DFT-LDA run on Fe (space group I4/mmm), +0.8% biaxial strain in the (001) plane finished: calculated band gap = 0.0 eV [lab value: unstrained Fe (Im-3m): band gap 0 eV (a metal, no gap)]
MACE-MPA-0 (machine-learned potential) run on Li2TaOsSe6 (space group R3) (remark: without LO-TO splitting) finished: top optical phonon = 309 cm⁻¹